Computed values

r2SCAN+rVV10 predicts that Ge1 K1 Te3 V1 (P2₁/m, monoclinic) has a volume of 30.3 A^3/atom.
r2SCAN+rVV10 predicts that Bi1 Cs5 O1 (Immm, orthorhombic) has a volume of 42.8 A^3/atom.
r2SCAN+rVV10 gives Cd1 I1 Li1 S1 (R3m, rhombohedral) a volume of 27.5 A^3/atom.
r2SCAN meta-GGA gives Cu1 Pd9 Ta2 (P4/mmm, tetragonal) a volume of 14.9 A^3/atom.
r2SCAN meta-GGA predicts that yttrium sesquioxide (R3̄c, rhombohedral) has a volume of 14.6 A^3/atom. In experiments on Y2O3 (Ia-3), the volume is 15.07 Å³/atom (298 K, diffraction).
r2SCAN+rVV10 gives vanadium(IV) sulfide (R3̄m, rhombohedral) a volume of 17.8 A^3/atom.
r2SCAN meta-GGA predicts that Al1 Ba1 Si1 (P6̄m2, hexagonal) has a volume of 27.9 A^3/atom.
r2SCAN meta-GGA gives In1 Sn5 (P1̄, triclinic) a volume of 27.3 A^3/atom.